Simulation summary

At the WC level, CrTaNbN3 in P3m1 shows a magnetization M of 0.3 Bohr magnetons per atom.
According to MACE-MPA-0 (machine-learned potential), SrMg2Ir4Si4 in I-42m (at p = 2.5 GPa) has an atomic volume of 18 Å^3/atom.
At the hybrid DFT (HSE06) level, LiLa2RuO6 in C2/m ((001) in-plane biaxial strain of -3.6%) shows a magnetization M of 0.3 Bohr magnetons per atom.
According to SCAN, Pt6PbAl in P4/mmm has a formation energy per atom of -0.5 eV per atom.
According to DFT-PBEsol, BeZn3Se4 in P-43m (-3% axial strain in the [001] direction) has a CBM effective mass of 0.14 mₑ.
At the vdW-DF-cx level, Ba3La6CoIr2 in P-31m shows a calculated energy gap of 0.0 eV.
At the hybrid DFT (HSE06) level, Bi2Ge2O7 in Fd-3m shows a CBM effective mass of 0.54 mₑ.
According to MACE-MPA-0 (machine-learned potential), CsCoS2 in R3m (remark: without LO-TO splitting) has a highest optical phonon frequency at Γ of 316 cm^-1.
At the MACE-MPA-0 (machine-learned potential) level, CrAlF6 in Fm-3m shows a longitudinal wave speed cL in a polycrystal of 8.219 km/s, a transverse sound velocity vt of the polycrystalline aggregate of 4.772 km/s and an elastic-constant Debye temperature TD of 663.4 K.
According to PET-OMAD-S (machine-learned potential), ordered Mg0.25Cd0.25Hg0.5Se in Pmm2 has a bulk modulus B of 49 GPa.
At the r²SCAN+D3(BJ) level, Mg3La2LuN3O3 in C2/m shows a CBM effective mass of 0.35 mₑ.
At the HSEsol level, TiPdSi in P63mc (remark: without LO-TO splitting) shows a highest optical phonon frequency at Γ of 355 cm^-1.
At the r²SCAN+rVV10 level, C10H8N2 in P21/c (at p = 4.5 GPa) shows a CBM effective mass of 3.04 mₑ.
At the HSE06+D3 level, C7H6N2 in P21 shows a CBM effective mass of 2.69 mₑ.
According to HSE06+D3(BJ), ordered WS0.5Se1.5 in Imm2 has a calculated energy gap of 1.5 eV.
Measurements on MgS (Fm-3m) find a volume of 17.61 Å³/atom (diffraction). At the DFT (r2SCAN) level, MgS in P42/mnm shows an atomic volume of 24 Å^3/atom.
According to DFT (r2SCAN), ordered Hg0.5Zn0.5Se in Cm (+1.5% axial strain along [11-20] at fixed cross-section) has a ΔE vs. the undeformed cell of 1.417 meV atom⁻¹ and a uniaxial tensile stress (negative in compression) of 1.234 GPa.
At the LAK level, Au2Pb3 in P63/mmc ((0001) in-plane biaxial strain of +1%) shows a D(E) averaged from about 0.2 eV below to about 0.2 eV above EF of 0.484 states/eV per atom.
According to EV93, Na2AlH5 in P4/mmm (+3.6% biaxial strain parallel to (110), zero out-of-plane strain) has a calculated direct gap Eg,dir of 2.874 eV.
At the mBEEF level, Hf3Rh2PdAl3 in P-62m ((0001) in-plane biaxial strain of -2%) shows a D(E) averaged from about 0.2 eV below to about 0.2 eV above EF of 0.454 states/eV per atom.
At the DFT (LDA) level, FeIr4Zn2Sn in P4/mmm shows a bulk modulus B of 256 GPa.
According to hybrid DFT (HSE06), Hf3Pd4Si4 in Immm has a D(E) averaged from about 0.4 eV below to about 0.4 eV above EF of 0.225 states/eV per atom.
Measurements on VPt3 (I4/mmm) find a formation enthalpy of -110 kJ/mol (direct synthesis calorimetry at 1473 K). According to DFT (r2SCAN), TiAl3-type VPt3 has a formation energy per atom of -0.5 eV per atom.
According to BEEF-vdW, Y2Os2CGe2 in C2/m has a formation energy per atom of -0.6 eV per atom.
According to DFT (r2SCAN), AuZn2Ag in P4/mmm has a bulk modulus B of 120 GPa.
According to DFT (r2SCAN), L12 VCo3 ((111) in-plane biaxial strain of +2%) has a D(E) averaged from about 0.2 eV below to about 0.2 eV above EF of 0.699 states/eV per atom, a ⟨vF⟩ of 2.955 10⁵ m/s, a ΔE vs. the undeformed cell of 15.49 meV atom⁻¹ and a mean in-plane stress (negative in compression) of 11.29 GPa.
At the LMBJ level, BaCaPb in Pnma shows a calculated energy gap of 0.5 eV.
According to GFN1-xTB (tight binding), Ga2B5N6P in R3m ((0001) in-plane biaxial strain of -1%) has a calculated energy gap of 0.5 eV.
According to hybrid DFT (HSE06), scheelite-type CaMoO4 in I41/a has a CBM effective mass of 2.60 mₑ.
According to DFT (r2SCAN), La2Al4Si4ON in P4/mmm (remark: doubtful: it relaxed to a cell whose proportions differ from the given one's by over 8%) has an atomic volume of 18 Å^3/atom.
According to vdW-DF2, Pt3ZrO in Pm-3m has a formation energy per atom of -0.3 eV per atom.
At the DFT (r2SCAN) level, Sb7GaP2As6 in Pmm2 shows an atomic volume of 29 Å^3/atom.